Simulation summary

| crystal | space group | case | theory | result | expt. |
|---|---|---|---|---|---|
| WZ InP | - | +1.2% [0001] uniaxial strain | PBEsol | lattice constant a 4.138 angstrom; c lattice constant 6.894 angstrom; crystallographic density Dx 4.736 g/cm³; average nearest-neighbor distance 2.546 angstrom; d_min(P–first shell) 2.546 angstrom; longest P–neighbour distance in the first coordination sphere 2.566 angstrom | InP (P63mc): a = 4.142, c = 6.801 Å (nanostructure, X-ray diffraction); unstrained InP (F-43m): density = 4.79 g/cm³ (theoretical density) |
| CrFeSb2 | P-3m1 | - | PBEsol | lattice constant a 3.937 angstrom; c lattice constant 5.280 angstrom; crystallographic density Dx 8.231 g/cm³; average nearest-neighbor distance 2.588 angstrom | - |
| Fe3PtNi4 | P4/mmm | +1% [001] uniaxial strain | PBEsol | lattice constant a 5.040 angstrom; c lattice constant 3.603 angstrom; crystallographic density Dx 10.84 g/cm³; average nearest-neighbor distance 2.498 angstrom; d_min(Pt–first shell) 2.520 angstrom; longest Pt–neighbour distance in the first coordination sphere 2.555 angstrom | - |
| LiPtGa2 | Fm-3m | - | PBEsol | lattice constant a 6.105 angstrom; crystallographic density Dx 9.969 g/cm³; average nearest-neighbor distance 2.643 angstrom | a = 6.055 Å (filled CaF2 type) |
| AlTaO4 | Pbcn | (001)-plane biaxial strain: -1% | PBEsol | lattice constant a 4.430 angstrom; cell parameter along the b axis 11.19 angstrom; c lattice constant 4.808 angstrom; crystallographic density Dx 7.582 g/cm³; average nearest-neighbor distance 1.888 angstrom; d_min(Al–first shell) 1.878 angstrom | AlTaO4 (Pbcn): a = 4.473, b = 11.308, c = 4.775 Å (diffraction, on the paper's own axes); unstrained AlTaO4 (alumotantite, Pbcn): density = 7.47 g/cm³ |
| Ni2GeSi | Pmn21 | (001)-plane biaxial strain: -2% | PBEsol | lattice constant a 3.304 angstrom; cell parameter along the b axis 5.146 angstrom; c lattice constant 5.761 angstrom; crystallographic density Dx 7.394 g/cm³; average nearest-neighbor distance 2.281 angstrom; d_min(Ge–first shell) 2.315 angstrom | - |
| cubic PbTiO3 | - | - | PBEsol | lattice constant a 3.920 angstrom; crystallographic density Dx 8.354 g/cm³; average nearest-neighbor distance 2.122 angstrom | a = 3.96 Å (cubic perovskite); PbTiO3 (macedonite, tetragonal perovskite, P4mm): density = 7.82 g/cm³ |
| HfZrTi2Si2Ge2 | Pm | (100)-plane biaxial strain: -3% | r2SCAN | lattice constant a 7.008 angstrom; cell parameter along the b axis 3.646 angstrom; c lattice constant 10.07 angstrom; crystallographic density Dx 7.316 g/cm³; average nearest-neighbor distance 2.525 angstrom; d_min(Ti–first shell) 2.544 angstrom | - |
| CsCl-type CoSi | Pm-3m | - | PBEsol | lattice constant a 2.753 angstrom; crystallographic density Dx 6.926 g/cm³; average nearest-neighbor distance 2.384 angstrom | CoSi (P213): density = 6.56 g/cm³ (300 K) |
| TiMo2NiSi4 | Pm | - | PBE | lattice constant a 4.769 angstrom; cell parameter along the b axis 4.316 angstrom; c lattice constant 5.428 angstrom; crystallographic density Dx 6.178 g/cm³; average nearest-neighbor distance 2.428 angstrom; conventional-cell β 98.80 ° | - |
| RuO4 | C2/c | P = 6 GPa | r²SCAN+D3(BJ) | lattice constant a 8.635 angstrom; cell parameter along the b axis 4.025 angstrom; c lattice constant 7.780 angstrom; crystallographic density Dx 4.539 g/cm³; average nearest-neighbor distance 1.685 angstrom; d_min(O–first shell) 1.684 angstrom | RuO4 (monoclinic, C2/c) at ambient pressure: density = 3.29 g/cm³ (298 K) |
| In3GaSe3S | P3m1 | - | r²SCAN+D3(BJ) | lattice constant a 3.912 angstrom; c lattice constant 16.63 angstrom; crystallographic density Dx 5.147 g/cm³; average nearest-neighbor distance 2.568 angstrom; d_min(Ga–first shell) 2.509 angstrom; longest Ga–neighbour distance in the first coordination sphere 2.614 angstrom | - |